[DFT-PBEsol] YAlO3 [R-3c]: volume = 10 Å3/atom; vs experiment: YAlO3 (P63/mmc): volume = 12.34 Å³/atom (diffraction)
[DFT-r2SCAN] TaW3GeSi7 [Cm]: volume = 14 Å3/atom
[DFT-PBE] TiWO4 [Cmmm], -1.2% biaxial strain in the (001) plane: volume = 11 Å3/atom
[PET-OMAD-S (machine-learned potential)] Al3GaSb4 [P-43m]: volume = 29 Å3/atom
[DFT-PBE] marcasite-type RuAs2 [Pnnm]: volume = 17 Å3/atom; vs experiment: volume = 16.61 Å³/atom (diffraction)
[DFT-PBE] CsMoF3 [Pm-3m]: volume = 19 Å3/atom
[DFT-PBEsol] HfTa2C3 [Cmmm]: volume = 11 Å3/atom
[GFN1-xTB (tight binding)] SiGe [P3m1], at 2 GPa: volume = 23 Å3/atom
[PET-MAD-S 1.6 (machine-learned potential)] Ga3NPAs [Cm], +1% biaxial strain in the (001) plane: volume = 18 Å3/atom
[DFT-PBE] Sb2S2Te [I4_1md] (remark: doubtful: it relaxed to a cell whose proportions differ from the given one's by over 8%): volume = 37 Å3/atom
[DFT (LDA)] ZrTe2 [Pa-3]: volume = 29 Å3/atom
[DFT-PBE] FeCo2PtNi4 [P4mm]: volume = 12 Å3/atom
[GFN1-xTB (tight binding)] AlB5P6 [Amm2]: volume = 18 Å3/atom
[SevenNet-0 (machine-learned potential)] BaPbSn2O6 [Pmm2]: volume = 15 Å3/atom
[PBE+D3(BJ)] WVS2Te2 [P3m1]: volume = 20 Å3/atom
[DFT-r2SCAN] rutile GeO2 [P42/mnm]: volume = 9 Å3/atom; vs experiment: volume = 9.26 Å³/atom (diffraction)
[GFN1-xTB (tight binding)] rutile TiO2 [P42/mnm], -3% biaxial strain in the (100) plane: volume = 9 Å3/atom; vs experiment: unstrained TiO2 (P42/mnm): volume = 10.39 Å³/atom (300 K, diffraction)
[DFT-PBE] Ruddlesden-Popper Sr2TiO4 [I4/mmm]: volume = 14 Å3/atom; vs experiment: volume = 13.58 Å³/atom (diffraction)
[PET-OMat-S (machine-learned potential)] TaNi3 [Pmmn], -2.4% uniaxial strain along [010]: volume = 12 Å3/atom; vs experiment: unstrained TaNi3 (Pmmn): volume = 12.34 Å³/atom (diffraction)
[DFT-r2SCAN] T2-V5B2Si, +1% uniaxial strain along [001]: volume = 11 Å3/atom; vs experiment: unstrained V5B2Si (I4/mcm): volume = 11.38 Å³/atom (diffraction)
[DFT-PBE] ScFeGe [P-62m], +1.6% uniaxial strain along [0001]: volume = 16 Å3/atom
[DFT-PBEsol] Mg3ZnS4 [Pm-3m], -0.75% biaxial strain in the (001) plane: volume = 17 Å3/atom
[PET-OMat-S+D3(BJ) (machine-learned potential)] MgCdCu4Si2Se8 [Pm]: volume = 22 Å3/atom
[PBE+D3(BJ)] NaH4N3C3O4 [P-1]: volume = 10 Å3/atom; vs experiment: volume = 9.97 Å³/atom (296 K, diffraction)
[MACE-MPA-0 (machine-learned potential)] CdHfAs2 [R3m], at 1 GPa (remark: doubtful: it relaxed to a cell whose proportions differ from the given one's by over 8%): volume = 29 Å3/atom
[DFT-PBE] La2Sc2SnSi [I4mm], +1% biaxial strain in the (001) plane: volume = 28 Å3/atom
[PET-OMat-S (machine-learned potential)] Ta2Nb2Si3Ge [Pm], -0.75% biaxial strain in the (001) plane: volume = 16 Å3/atom
[MACE-MPA-0 (machine-learned potential)] MoPd2NiGe2 [P-4m2], -0.8% biaxial strain in the (100) plane: volume = 15 Å3/atom
[MACE-MPA-0 (machine-learned potential)] NaCl-type AgF, -1% biaxial strain in the (110) plane: volume = 16 Å3/atom; vs experiment: unstrained AgF (Fm-3m): volume = 14.89 Å³/atom (diffraction)
[DFT-PBEsol] Cu8SeS4Te3 [Cmm2]: volume = 17 Å3/atom
[DFT-PBE] HfTiRu2O8 [P2/m], +2.4% uniaxial strain along [100]: volume = 11 Å3/atom
[PET-OMat-S (machine-learned potential)] Mn6In2CN [P4/mmm], -1% biaxial strain in the (001) plane: volume = 12 Å3/atom